Compound  Symmetry  Case  measured  Method  Remark  Result
HfZr2N3  P-3m1  (10-10) surface, 11.1 Å film  -  rev-vdW-DF2  doubtful: it includes the strain energy of another functional's geometry  surface formation energy 2.87 J/m2
Fe2GeSi  No. 4  (001) facet, 4.5 Å film  -  DFT-PBEsol  -  surface formation energy 2.08 J/m2
monoclinic GaAlO3  C2/m  (110) surface, 11.6 Å film  -  PET-OMAD-S (machine-learned potential)  -  surface formation energy 2.09 J/m2
indium gallium oxide InGaO3  No. 155  neutral vacant O site (next to 2 Ga and 2 In), 40-atom cell  undoped InGaO3 (β-Ga2O3 type, C2/m): band gap = 3.3 eV (approximate)  rVV10  -  calculated largest energy gap near the Fermi level 1.396 eV; calculated energy of the lowest unoccupied state relative to the highest occupied state 1.396 eV
molybdenum disilicide (MoSi2)  No. 69  -  -  AM05  -  mean density of states in a window of roughly ±0.4 eV centred on EF 0.126 states/eV per atom
SrSnS3  Pnma  neutral S vacancy (next to 2 Sn), 40-atom cell  -  DFT-r2SCAN  -  maximum change in position of a host atom 0.803 Å
WMoSTe3  No. 26  free-standing 2D crystal, 1 layer  -  HSE06@PBE  doubtful  electron affinity 3.17 eV
Ba2NaAgCu2O4  P-1  -  -  MACE-MPA-0 (machine-learned potential)  -  G_Hill 13.29 GPa; Young's modulus (Voigt–Reuss–Hill average) 36.01 GPa; max. Γ phonon freq. (computed cell) 572.4 cm-1; νH 0.355; vL (polycrystal) 3.368 km/s; vt (polycrystal) 1.596 km/s
intermetallic VPtNi  No. 44  (110) facet, 8.7 Å film  -  DFT-PBE  -  mean distance to the closest neighbouring atom 2.505 Å; separation of the film's two opposite outermost atomic planes 6.472 Å; shortest interatomic distance 2.462 Å
SiGe3C2O4  No. 5  -  -  MACE-MPA-0+D3(BJ) (machine-learned potential)  -  heat of formation -1.01 eV atom⁻¹
scandium gallium aluminum nitride ScGaAlN3  No. 107  substitutional Hg on the Al site, under -2% of biaxial strain in the (001) plane, 1 in 5  -  DFT-PBEsol  -  lattice parameter a 2.987 Å; unit cell dimension c 13.38 Å; ⟨d⟩ from the doped site to its 6 NNs 2.331 Å; relative change in volume per atom 4.169 %
LiBiO3  R-3c  -  LiBiO3 (Pccn): optical gap = 1.7 eV (diffuse reflectance)  DFT-r2SCAN  -  calculated band gap 0.90 eV
Pt2SSe3  No. 156  substitutional I on the Se site (site 3 of 3), 8.33% I  -  SCAN  -  mean density of states in a window of roughly ±0.4 eV centred on EF 0.248 states/eV per atom
orthorhombic tantalum nickel selenide  -  free-standing 2D crystal, 2 layers  -  DFT-PBE  -  mean density of states in a window of roughly ±0.2 eV centred on EF 0.199 states/eV per atom
zirconium hafnium tin telluride Zr2HfSnTe8  No. 10  free-standing 2D crystal, 2 layers  -  PBE+D3(BJ)  -  cleavage energy Ecl 0.51 J/m2
intermetallic FePtPd2Ni2  No. 5  (100) facet, 8.7 Å film  -  DFT-PBE  -  workfunction 5.02 eV
hafnium titanium silicide HfTiSi4  No. 13  -  -  DFT-PBEsol  -  lowest Γ-point phonon frequency excluding acoustic modes (imaginary reported as negative) 96.43 cm-1
strontium titanium tin oxide Sr2TiSnO6  No. 12  neutral vacant O site (5-fold site), 30-atom cell, from the pure elements  -  DFT-PBE  -  formation energy 3.82 eV
Ge3Si3N8  No. 159  substitutional Al on the Si site, 1 in 6  -  DFT-PBE  doubtful: the moment doesn't fit the electron count, so bands are partly filled on this k-mesh  net μ_spin per cell 0.500 μB; maximum spin magnetic moment on a single atom 0.082 μB
LiAgI2O6  No. 143  -  -  PBE+D3(BJ)  -  harmonic mean of the directional hole effective masses 1.755 m₀
LiMgN  Pnma  -  LiMgN (alloy, Fm-3m): band gap = 3.2 eV (photoacoustic spectroscopy)  GLLB-SC  -  calculated min. direct gap 4.465 eV
Hf2TiS6  C2/m  sheet, 1 layer  -  DFT-PBEsol  -  electron affinity 5.75 eV
greenockite (cadmium(II) sulfide)  -  neutral vacant Cd site, 36-atom cell, S-rich  -  PET-OMat-S (machine-learned potential)  -  formation energy 2.42 eV
zirconium diphosphide (ZrP2)  No. 62  (010) facet, 3.5 Å film  -  DFT-PBEsol  -  workfunction 4.47 eV
Pb4S3Te  No. 12  (100) facet, 21.3 Å film  -  DFT-PBE  -  surface formation energy 0.35 J/m2
marcasite iron ditelluride  No. 58  -  volume = 21.44 Å³/atom (diffraction)  DFT (LDA)  -  atomic volume 20.5 Å³ per atom
tantalum(V) oxide (Ta2O5)  No. 65  (010) facet, 13.0 Å film  -  PBE0@PBE  -  ionization potential (IP) 7.18 eV
molybdenum diboride (MoB2)  No. 194  neutral vacant Mo site, 48-atom cell, B-rich  -  DFT-r2SCAN  -  formation energy 1.86 eV
high-temperature barium germanate  -  (001) facet, 12.8 Å film  -  SevenNet-0 (machine-learned potential)  -  surface formation energy 0.39 J/m2
GaAlPSb  R3m  (11-20) surface, 6.2 Å film  -  revPBE  -  electron affinity 4.86 eV
orthorhombic NiGe  Pnma  (100) surface, 8.1 Å film  -  DFT-PBE  -  surface formation energy 1.69 J/m2
Pt3PdGe2Si2  No. 6  substitutional Al on the Ge site (next to 2 Ge, 2 Pd and 4 Pt), 12.5% Al  -  DFT-r2SCAN  -  mean density of states in a window of roughly ±0.4 eV centred on EF 0.249 states/eV per atom